AuCu4In [P3m1] / LDA (remark: doubtful) / electronic DOS in a window of about ±0.2 eV centered on the Fermi energy 0.284 states/eV per atom
Zr4RuPd [P4/mmm] / SevenNet-l3i5 (machine-learned potential) (remark: doubtful: it relaxed to a cell whose proportions differ from the given one's by over 8%) / cell volume per atom 20.3 Å3/atom
cadmium zinc selenide (Cd3ZnSe4) [R3m] / PET-MAD-S 1.6+D3(BJ) (machine-learned potential) / cell volume per atom 26.8 Å3/atom
Hf-Pt-Pd-Au compound HfPtPdAu [I-4m2] / AM05 / calculated bandgap 0.00 eV
cubic boron nitride, -1% uniaxial strain along [001] / PBEsol (remark: without LO-TO splitting) / highest optical phonon frequency at Γ 1060 cm^-1; vs experiment: unstrained BN (zinc blende (cubic), F-43m): highest zone-centre phonon = 1056 cm⁻¹ (Raman scattering)
Si2CGe [Fmm2], -2.4% uniaxial strain along [001], other dimensions held / GFN1-xTB (tight binding) / calculated bandgap 0.00 eV
BeCu2Br2Cl2 [Fmm2] / BEEF-vdW / formation energy from the elements -0.84 eV atom⁻¹
Sr3CaS4 [P4/mmm] / ωB97X / calculated direct gap Eg,dir 8.134 eV
N2O (dinitrogen monoxide) [Pnma], at 4 GPa / HSE06+D3 / lowest Γ-point phonon frequency excluding acoustic modes (imaginary reported as negative) 14.33 cm^-1
LaCr2Si2C [P4/mmm], -1% uniaxial strain along [001] / HSE06 / lowest Γ-point phonon frequency excluding acoustic modes (imaginary reported as negative) 170.9 cm^-1
SrMgAg [P4/nmm] / r2SCAN+SOC / electronic DOS in a window of about ±0.2 eV centered on the Fermi energy 0.620 states/eV per atom
Hf4C2SbTe [P-6m2] / PET-OMat-S (machine-learned potential) / Voigt–Reuss–Hill shear modulus 80.48 GPa / modulus of elasticity (Hill average) 203.4 GPa / c11 231.0 GPa / c12 81.04 GPa / c13 109.3 GPa / c33 231.2 GPa
Mg2ScZrAu2Cu2 [P-4m2] / PET-OMat-S (machine-learned potential) / lowest Γ-point phonon frequency excluding acoustic modes (imaginary reported as negative) 34.08 cm^-1
Sn3Si5GeC3 [Cm] / HISS+SOC / cell volume per atom 17.8 Å3/atom
cesium cadmium zinc fluoride (Cs2CdZnF6) [Fm-3m] / AM05 / cell volume per atom 16.6 Å3/atom
EuAgSF [P4/nmm] / PBEsol+SOC / electronic DOS in a window of about ±0.2 eV centered on the Fermi energy 1.413 states/eV per atom / maximum spin magnetic moment on a single atom 6.523 Bohr magnetons / maximum absolute site-resolved orbital moment m_orb 0.324 Bohr magnetons